Crystal & Space group & System & observed & Functional & Remark & Result \\
\hline
LaGaSc$_2$O$_6$ & R3, No. 146 & - & - & DFT-PBE & - & mass density 5.314 g/cc; nearest-neighbor distance averaged over all atoms 2.066 angstrom; cell parameter a 5.478 angstrom; cell parameter along the c axis 14.23 angstrom; average Sc-site bond length (6 nearest neighbors) 2.142 angstrom \\
NbAg & Cmmm & - & - & DFT (LDA) & - & density of states within about 0.2 eV of the Fermi energy 0.755 states/eV per atom; avg. Fermi velocity v$_F$ 5.455 10⁵ m/s \\
Y$_2$Sc$_2$InN$_5$ & R3m, No. 160 & biaxially strained by +1% in the (0001) plane & - & PET-OMat-S+D3(BJ) (machine-learned potential) & - & mean atomic volume 13 Å³/atom \\
TiVCSn & Pmm2, No. 25 & at p = 10 GPa & - & DFT-PBE & - & cell parameter a 2.910 angstrom; b lattice parameter 2.985 angstrom; cell parameter along the c axis 7.352 angstrom; mass density 5.968 g/cc; nearest-neighbor distance averaged over all atoms 2.143 angstrom; average Ti-site bond length (8 nearest neighbors) 2.833 angstrom \\
zirconium monosilicide (ZrSi) & Cmmm, No. 65 & lattice parameters set to TiSi values & - & DFT (LDA) & without LO-TO splitting & top zone-centre optical mode 451 cm^-1 \\
Sn7C & P-43m & -3% biaxial strain in the (001) plane & - & DFT-PBE & - & density of states within about 0.2 eV of the Fermi energy 0.347 states/eV per atom; strain energy 7.733 meV/atom; avg. in-plane stress (+ = tension) -1.436 GPa \\
NiCu2Sn & Pmmn & - & - & PET-OMat-S (machine-learned potential) & - & bulk modulus 126 GPa \\
H$_4$CoO$_2$BrCl & Cm, No. 8 & - & - & MS2 & doubtful: it includes the strain energy of another functional's geometry & formation enthalpy -0.9 eV per atom \\
ordered Ge$_{0.4375}$Si$_{0.5625}$ & Pm, No. 6 & biaxially strained by -1.2% in the (010) plane & - & Tersoff (force field) & - & mean atomic volume 21 Å³/atom \\
zirconium oxide (ZrO$_2$) & C2/m, No. 12 & - & - & SCAN & doubtful & m$_h$* (harmonic average over directions) 3.597 mₑ \\
GeSSe & Cc, No. 9 & - & - & DFT-r2SCAN & doubtful: it includes the strain energy of another functional's geometry & formation enthalpy -0.3 eV per atom \\
Ruddlesden-Popper distrontium titanate & - & - & - & DFT-HSE06 & - & calculated minimum direct band gap 3.610 eV \\
MoReS$_2$Se$_2$ & - & 2D sheet, biaxial in-plane strain ε = +0.5% & - & DFT-PBE & - & calculated electronic band gap 0.0 eV \\
Ti$_3$C$_2$ & P6$_3$/mmc, No. 194 & at p = 8 GPa & - & DFT-PBEsol & - & cell parameter a 3.000 angstrom; cell parameter along the c axis 14.69 angstrom; mass density 4.860 g/cc; nearest-neighbor distance averaged over all atoms 2.058 angstrom \\
Pt3Al & Pm-3m & - & - & DFT-r2SCAN & - & density of states within about 0.2 eV of the Fermi energy 0.653 states/eV per atom; avg. Fermi velocity v$_F$ 3.988 10⁵ m/s \\
AuAlSn$_2$O$_6$ & Pmm2, No. 25 & at p = 5 GPa & - & DFT-r2SCAN & doubtful & density of states within about 0.2 eV of the Fermi energy 0.129 states/eV per atom \\
marcasite-type OsP2 & Pnnm & +1.6% uniaxial strain along [010], other dimensions held & - & DFT-r2SCAN & without LO-TO splitting & top zone-centre optical mode 522 cm^-1 \\
Sc$_5$AlN$_6$ & C2/m, No. 12 & biaxially strained by -1% in the (001) plane & - & DFT-PBEsol & - & strain energy 3.354 meV/atom; avg. in-plane stress (+ = tension) -4.891 GPa \\
Ba$_2$LiScO$_4$ & P4/mmm, No. 123 & biaxially strained by +1% in the (001) plane & - & MACE-MPA-0 (machine-learned potential) & - & strain energy 1.830 meV/atom; avg. in-plane stress (+ = tension) 1.624 GPa \\
WNi$_2$Cu & Fm$\bar{3}$m, No. 225 & - & - & DFT (LDA) & - & density of states within about 0.2 eV of the Fermi energy 0.872 states/eV per atom; avg. Fermi velocity v$_F$ 2.438 10⁵ m/s \\
Ca$_2$NiWO$_6$ & Fm$\bar{3}$m, No. 225 & - & - & DFT-PBEsol & - & lowest q = 0 optical phonon frequency ν$_{opt}$ (minus sign if imaginary) -220.9 cm^-1 \\
Pb$_2$MgSe$_3$ & P$\bar{3}$m1, No. 164 & - & - & DFT-PBE & - & bulk modulus 51 GPa \\
KCdBi & P4/nmm, No. 129 & - & - & DFT-PBEsol & - & elastic stiffness c44 7.91 GPa; Poisson's ratio ν$_H$ in the Hill approximation 0.291; longitudinal wave velocity of the polycrystalline aggregate 2.451 km s⁻¹; S-wave velocity of the polycrystalline material 1.331 km s⁻¹; elastic-constant Debye temperature T$_D$ 137.9 K \\
MgCd3Te4 & P3m1 & - & - & revPBE & - & mean atomic volume 38 Å³/atom \\
Pd$_2$CuSn & P3m1, No. 156 & at p = 8 GPa & - & MACE-MPA-0 (machine-learned potential) & - & mean atomic volume 16 Å³/atom \\
ordered Sn$_{0.5}$Ge$_{0.5}$ & P6$_3$mc, No. 186 & - & - & PW91 & - & mean atomic volume 30 Å³/atom \\
orthorhombic indium(II) sulfide & - & - & a = 4.451, b = 10.65, c = 3.946 Å (orthorhombic, single crystal, 275 K, single-crystal X-ray diffraction, on the paper's own axes), density = 5.18 g/cm³ & DFT-PBEsol & - & cell parameter a 4.365 angstrom; b lattice parameter 10.70 angstrom; cell parameter along the c axis 3.950 angstrom; mass density 5.289 g/cc; nearest-neighbor distance averaged over all atoms 2.517 angstrom \\
Ag$_3$Cu$_3$In$_2$ & Pm, No. 6 & - & - & DFT (LDA) & doubtful: it includes the strain energy of another functional's geometry & formation enthalpy 0.1 eV per atom \\
hafnium germanate (HfGeO$_4$) & P$\bar{4}$m2, No. 115 & - & - & DFT-PBE & doubtful: it includes the strain energy of another functional's geometry & formation enthalpy -2.3 eV per atom \\
YGaO$_3$ & R$\bar{3}$, No. 148 & ordered R$\bar{3}$ structure with 71% unlike-atom pairs & - & DFT-r2SCAN & - & mean atomic volume 12 Å³/atom \\
YHF & F$\bar{4}$3m, No. 216 & at p = 12 GPa & - & optB86b-vdW & - & mean atomic volume 12 Å³/atom \\
PtSi$_4$ & P4/nbm, No. 125 & -4.5% [100] uniaxial strain & - & DFT-PBE & - & mean atomic volume 15 Å³/atom \\